tetragonal perovskite PTO by HSE06 -> calculated smallest direct gap 3.339 eV
w-boron nitride (space group #186) by MACE-MPA-0 (machine-learned potential) (remark: doubtful: it includes the strain energy of another functional's geometry) -> formation energy -1.25 eV/atom [observed: formation enthalpy = -262 kJ/mol (w-BN (wurtzitic), 298 K, derived from measured w-BN to h-BN transformation enthalpy, differential scanning calorimetry)]
tetragonal Ca2 O6 Sc1 Ta1 (space group P4/mmm) by LDA -> formation energy -3.45 eV/atom
Cu<sub>2</sub>Au (space group #164), -1% uniaxial strain along [0001] by PET-OMAD-S (machine-learned potential) -> volume 13.5 Å³/atom
Sr2BrI3 (space group P3m1) by PBE+D3(BJ) (remark: without LO-TO splitting) -> highest zone-center phonon 156 cm-1
nickel(II) fluoride (space group #136), on the lattice of VF2 by PBE+U -> magnetic moment 0.67 μB/atom
SbNb2AsO10 (space group Pm) by PBE -> density of states within about 0.4 eV of the Fermi level 0.103 states/eV per atom
CrV<sub>2</sub>SrO<sub>7</sub> (space group #59) by r²SCAN -> largest spin moment on one atom 2.100 μB
delafossite AlAuO<sub>2</sub> (space group #166) by MACE-MPA-0 (machine-learned potential) -> volume 11.5 Å³/atom
copper gallium oxide (space group #36), at 10 GPa by LDA -> volume 10.4 Å³/atom [observed: CuGaO2 (R-3m) at ambient pressure: volume = 11.32 Å³/atom (diffraction)]
HgCd<sub>2</sub>SeTe<sub>2</sub> (space group #156), +0.75% biaxial strain in the (0001) plane by PET-MAD-S 1.6 (machine-learned potential) -> energy relative to the unstrained cell 0.742 meV/atom, mean in-plane stress, positive in tension 0.481 GPa
ZnCd<sub>3</sub>Se<sub>2</sub>Te<sub>2</sub> (space group #156), -1.5% uniaxial strain along [0001] by PBE -> volume 31.2 Å³/atom
SnMnCaO<sub>4</sub> (space group #74), +3% uniaxial strain along [100], other dimensions held by LDA (remark: doubtful) -> density of states within about 0.4 eV of the Fermi level 0.159 states/eV per atom, spin polarisation near the Fermi level 58.52 %
HfCrNO (space group R3m) by LDA -> density of states within about 0.2 eV of the Fermi level 0.425 states/eV per atom, mean Fermi velocity 2.507 10⁵ m/s, spin polarisation near the Fermi level -94.18 %, largest spin moment on one atom 1.062 μB
Zr<sub>6</sub>CO (space group #149) by PBEsol -> formation energy -0.98 eV/atom
β-tetrabromosilane, +1.5% uniaxial strain along [001] by HSE06 -> calculated smallest direct gap 5.392 eV
TaNbVC2 (space group R3m), +1.5% uniaxial strain along [0001] by r²SCAN -> volume 12.0 Å³/atom
TiMoSeS (space group P3m1), +1.5% uniaxial strain along [11-20], other dimensions held by LDA -> density of states within about 0.2 eV of the Fermi level 0.688 states/eV per atom, mean Fermi velocity 3.801 10⁵ m/s, energy relative to the unstrained cell 2.709 meV/atom, uniaxial stress, positive in tension 3.704 GPa
Pd<sub>2</sub>LiAs (space group #225) by PBE -> density 8.402 g/cm³, mean distance to the nearest neighbour 2.664 Å, lattice constant a 6.153 Å, mean distance from the As site to its 8 nearest neighbours 2.664 Å
monoclinic rubidium tantalate (space group #12) by PBEsol (remark: doubtful) -> hole mass (harmonic mean over directions) 5.359 m_e
In<sub>3</sub>PAs<sub>2</sub> (space group #156), -1% uniaxial strain along [0001] by GFN1-xTB (tight binding) (remark: without LO-TO splitting) -> highest zone-center phonon 335 cm-1
BaCaTa2O6 (space group I-42m) by MACE-MPA-0 (machine-learned potential) -> lowest optical phonon at the zone centre (negative if imaginary) -79.37 cm⁻¹
Zn<sub>3</sub>SeTe<sub>2</sub> (space group #156), +2% biaxial strain in the (0001) plane, other dimensions held by r²SCAN -> hole mass (harmonic mean over directions) 0.293 m_e, energy relative to the unstrained cell 7.630 meV/atom, mean in-plane stress, positive in tension 2.293 GPa
tungsten disulphide (space group #194), +1.2% biaxial strain in the (0001) plane by GFN1-xTB (tight binding) -> energy relative to the unstrained cell 3.561 meV/atom, mean in-plane stress, positive in tension 2.730 GPa
Rh<sub>3</sub>Fe<sub>9</sub>B<sub>4</sub> (space group #6) by PBE -> formation energy -0.22 eV/atom
Sn2GeSiSe8 (space group Pmmm) by PBE -> density of states within about 0.4 eV of the Fermi level 0.464 states/eV per atom
Sc<sub>3</sub>YLu<sub>2</sub>O<sub>9</sub> (space group #156), -3% biaxial strain in the (0001) plane by PET-MAD-S 1.6 (machine-learned potential) -> volume 11.7 Å³/atom
NiIrMn<sub>6</sub>N<sub>2</sub> (space group #123) by r²SCAN -> formation energy 0.13 eV/atom
Hf<sub>4</sub>CN<sub>3</sub> (space group #65) by PBE -> density of states within about 0.2 eV of the Fermi level 0.241 states/eV per atom
titanium difluoride (space group #225) by PBEsol -> formation energy -2.71 eV/atom
SnGeSiS6 (space group Cc) by r²SCAN -> electron effective mass 0.63 m_e
Hf5Nb3C8 (space group P4/mmm), -1.5% biaxial strain in the (100) plane by LDA -> calculated band gap 0.00 eV